First-principles data

| Crystal | Symmetry | Case | Method | Remark | Result | experiment |
|---|---|---|---|---|---|---|
| Sr24YSi7O8 | Pm | - | r2SCAN+rVV10 | - | density 4.00 g/cm³; cohesive energy 4.10 eV/atom; states at Fermi level 0.04 per eV per atom | - |
| MnGeO4 | Cmmm, #65 | - | HSE06 | - | calculated band gap 2.19 eV | - |
| rhenium boride Re3B4 | P63/mmc, #194 | (20-21) slab | r2SCAN | - | work function 4.91 eV | - |
| copper selenide CuSe | Pbca, #61 | - | r2SCAN+rVV10 | - | net magnetic moment 0.00 μB/atom | - |
| gold aluminum telluride AuAlTe2 | Ibam, #72 | - | r2SCAN+rVV10 | - | volume 29.4 Å³/atom | - |
| rubidium lutetium scandium telluride Rb3Lu2Sc7Te12 | C2/m, #12 | - | PBEsol | - | density 5.82 g/cm³; energy above competing phases 18 meV/atom; states at Fermi level 0.38 per eV per atom | - |
| FeOF | Cmmm, #65 | - | r2SCAN+U | - | mean surface energy of the equilibrium shape 0.65 J/m²; share of the equilibrium shape on its main form of face 50 %; flatness of the equilibrium shape 2.02; elongation of the equilibrium shape 1.38; sphericity of the equilibrium shape 0.80; formation energy of a 5 nm particle -1.982 eV per atom | - |
| cesium cerium oxide CsCe12O24 | R-3, #148 | - | r2SCAN | the magnetic order is undecided | net magnetic moment 0.03 μB/atom | - |
| La3Si | Cmcm | (111) surface | r2SCAN | - | surface energy 0.76 J/m2 | - |
| Li2Te2O5 | P21/c | (100) surface, slab: large | the study of adsorption in HSE06 (starting from r2SCAN's structures) | - | adsorption energy of OH by HSE06 2.09 eV | - |
| YTc2 | Fd-3m | - | r2SCAN | - | volume 18.4 Å³/atom | YTc2 (P63/mmc): volume = 18.43 Å³/atom (diffraction) |
| MgCd2ZnS4 | I-4 | (110) surface | r2SCAN+rVV10 | - | surface energy 0.66 J/m2 | - |
| CuScNb7TcO21 | P1, #1 | (010) slab | r2SCAN | - | surface energy 1.03 J/m2 | - |
| cobalt gallium oxide CoGa5O9 | C2/m, #12 | - | r2SCAN | - | formation energy -1.94 eV/atom | - |
| intermetallic Ni6IrCu | P-6m2, #187 | - | r2SCAN | - | largest atomic moment 0.77 μB; magnetisation 0.63 T; size of the spin polarisation at Fermi level 61 %; lead of parallel spins over the best other order 36 meV per magnetic atom | - |
| intermetallic V2Ga5 | P4/mbm, #127 | - | r2SCAN | - | formation energy -0.30 eV/atom | formation enthalpy = -116 kJ/mol (powder, 298 K, direct synthesis calorimetry) |
| Na2BiSbSe4 | Imma, #74 | - | r2SCAN+rVV10 | - | shear modulus 26 GPa; Young's modulus 66 GPa | - |
| Sr21Zn41Si3P40 | P3, #143 | - | LAK | - | net magnetic moment 0.00 μB/atom | - |
| Os2As3Se | C2/m | (110) surface | r2SCAN+rVV10 | - | surface energy 1.29 J/m2 | - |
| In5O5(OH)Cl4 | P21/m, #11 | (001) slab | HSE06, as a correction to r2SCAN+rVV10 | - | ionisation energy by HSE06 8.89 eV; electron affinity by HSE06 6.90 eV | - |
| intermetallic NbRh3Ga2 | P4/mmm, #123 | - | r2SCAN | - | formation energy -0.69 eV/atom | - |
| Hf10Ta2Be4HgSi8Te4 | C2/m, #12 | - | r2SCAN+rVV10 | - | volume 18.9 Å³/atom | - |
| mercury zinc sulfide HgZn7S8 | P3m1, #156 | - | HSE06 | - | calculated band gap 2.82 eV | - |
| lanthanum ruthenium silicide LaRuSi | P4/nmm, #129 | - | r2SCAN | - | density 6.86 g/cm³; energy above competing phases -32 meV/atom; cohesive energy 5.81 eV/atom; states at Fermi level 0.73 per eV per atom | - |
| sodium lithium niobium telluride NaLiNb2Te4 | Pnnm, #58 | - | r2SCAN+rVV10 | - | volume 24.0 Å³/atom | - |
| Al2Ge2TeO10 | P42/mnm | - | r2SCAN+rVV10 | - | mean electron effective mass 0.40 m_e | - |
| barium gold oxide Ba3AuO4 | Pmma, #51 | temperature: 300 | self-consistent phonons (a learned potential corrected by r2SCAN+rVV10, on DFT's structure as the potential relaxed it when warm) | - | lowest static frequency in the superlattice at 300 K by SCPH in a potential corrected to r2SCAN 30 cm⁻¹; static frequency of the softest mode that doubles the cell at 300 K by SCPH in a potential corrected to r2SCAN 30 cm⁻¹; static frequency of the lowest optical mode at Γ at 300 K by SCPH in a potential corrected to r2SCAN 47 cm⁻¹; static frequency of the lowest optical mode at Γ, if it's polar, at 300 K by SCPH in a potential corrected to r2SCAN 47 cm⁻¹; anharmonicity σ, with zero-point motion, at 300 K by SCPH in a potential corrected to r2SCAN 0.21; volume at 300 K by SCPH in a potential corrected to r2SCAN 19.12 Å³ per atom | - |
| MgSiTe3 | P-1 | - | PBEsol | - | volume 28.0 Å³/atom | - |
| Sr2NiCu | Amm2 | - | r2SCAN | - | density 4.59 g/cm³; cohesive energy 3.02 eV/atom; states at Fermi level 0.525 per eV per atom | - |
| intermetallic Pt8Pb | P-31m, #162 | - | r2SCAN | - | bulk modulus 235 GPa | - |
| BaLaNiPaO6 | Pc, #7 | - | r2SCAN+U | - | formation energy -3.21 eV/atom | - |
| copper rhenium oxide CuReO4 | P3121, #152 | - | r2SCAN | - | bulk modulus 8 GPa | CuReO4 (I41cd): bulk modulus = 26 GPa (295 K, synchrotron X-ray diffraction in a diamond anvil cell with helium) |